Pt₂MoSe₃Te₃ in P3m1 by DFT (LDA) → average volume per atom 22 Å^3/atom
CaV3O8 in C2/m by PBEsol+DMFT → maximum long-time d-shell magnetic moment in the paramagnetic phase 0.948 Bohr magnetons, largest instantaneous d-electron local moment 1.531 Bohr magnetons
BaPd2Si2 in P4/nmm by DFT-r2SCAN → density of states within about 0.2 eV of the Fermi energy 0.466 states/eV per atom, arithmetic mean of the Voigt and Reuss shear moduli 25.87 GPa, Young's modulus E in the Hill approximation 64.89 GPa, c11 124.6 GPa, c12 21.90 GPa, c13 31.07 GPa
GaYGe in P6₃/mmc by sX-LDA → density of states within about 0.2 eV of the Fermi energy 0.226 states/eV per atom
CuAuK₂Se₂ in C2/m, +1.5% biaxial strain in the (010) plane, other dimensions held by DFT-HSE06 → average distance from each atom to its closest neighbor 2.692 Å, shortest K nearest-neighbour distance 3.406 Å, d_max from K to its first coordination shell 3.684 Å
Cu₂AgI₄ in P4̄2m, +2% biaxial strain in the (110) plane, other dimensions held by optB86b-vdW → density of states within about 0.2 eV of the Fermi energy 0.828 states/eV per atom
Cr2B in Fddd, +1.2% biaxial strain in the (001) plane by HSEsol → computed E_gap 0.0 eV; vs experimental value: unstrained Cr2B (Fddd): band gap = 0 eV (a metal, no gap)
alpha-stannous oxide in P4/nmm, +1.2% uniaxial strain along [110] by MVS (remark: doubtful: the gap is so narrow that the bands may be crossed or inverted) → computed Eg^dir 1.987 eV; vs experimental value: unstrained SnO (P4/nmm): smallest direct gap = 2.27 eV
MoTa₃N₂ in P3m1, +1.5% biaxial strain in the (0001) plane by DFT-r2SCAN → perpendicular strain ε⊥ along the (0001) normal -1.656 %
KMgCl₃ (potassium magnesium chloride) in Pm3̄m by DFT-r2SCAN → computed E_gap 5.3 eV
AlCsSe₃ in Cc by DFT-HSE06 → cell length a 8.359 Å, b 13.34 Å, c-axis lattice parameter 6.808 Å, ρ 3.775 g/cc, average distance from each atom to its closest neighbor 2.641 Å, conventional unit cell angle β 113.1 degrees
Cu₃Hf₄ in I4/mmm by SOGGA → average volume per atom 17 Å^3/atom